First-principles data

## L12 Ni3Sn [Pm-3m], +0.5% biaxial strain in the (001) plane
SevenNet-l3i5 (machine-learned potential) results
mean atomic volume: 13.0 Å³/atom
measured: unstrained Ni3Sn (Pm-3m): volume = 13.03 Å³/atom (diffraction)

## YScO3 [Pnma], +1.5% uniaxial strain along [100]
PBEsol results
mean atomic volume: 12.2 Å³/atom

## tetragonal CdRhSr2N [P4/mmm]
SevenNet-l3i5 (machine-learned potential) results
mean atomic volume: 23.7 Å³/atom

## monoclinic Pt3Co7Fe2 [Cm], biaxially strained by -3% in the (001) plane
PET-OMat-S (machine-learned potential) results
mean atomic volume: 11.7 Å³/atom

## monoclinic B2S2O9 [C2], external pressure of 3 GPa
rev-vdW-DF2 results
mean atomic volume: 9.9 Å³/atom

## beta-boron trioxide
PBEsol results
mean atomic volume: 7.5 Å³/atom
measured: B2O3 (P3121): volume = 9.05 Å³/atom (diffraction)

## rhombohedral Al3PtW2 [R-3m]
HSEsol+SOC results
mean atomic volume: 14.3 Å³/atom

## orthorhombic Al4CuRu3 [Pmmm]
PET-OMat-S (machine-learned potential) results
mean atomic volume: 13.5 Å³/atom

## In3Al2P3Sb2 [Imm2]
r2SCAN results
mean atomic volume: 26.9 Å³/atom

## NbWMo [C2/m], at 16 GPa
r2SCAN results
mean atomic volume: 15.5 Å³/atom

## orthorhombic In2NiIr2Zr3Mg [Amm2]
SevenNet-0 (machine-learned potential) results
mean atomic volume: 18.9 Å³/atom

## NiSeTe [P213], at 7.5 GPa
PET-OMat-S (machine-learned potential) results
mean atomic volume: 18.1 Å³/atom

## orthorhombic ordered SnCdSe0.5Te1.5 [Cmmm]
PET-OMAD-S (machine-learned potential) results
mean atomic volume: 27.6 Å³/atom

## alpha-tungsten hexachloride, external pressure of 1.5 GPa
rev-vdW-DF2 results
mean atomic volume: 23.0 Å³/atom
measured: WCl6 (R-3) at ambient pressure: volume = 25.50 Å³/atom (diffraction)

## Co6Ag2FeNi [Amm2]
r2SCAN results
mean atomic volume: 12.6 Å³/atom

## FeCo2Pb [Fm-3m]
HSE06 results
mean atomic volume: 14.4 Å³/atom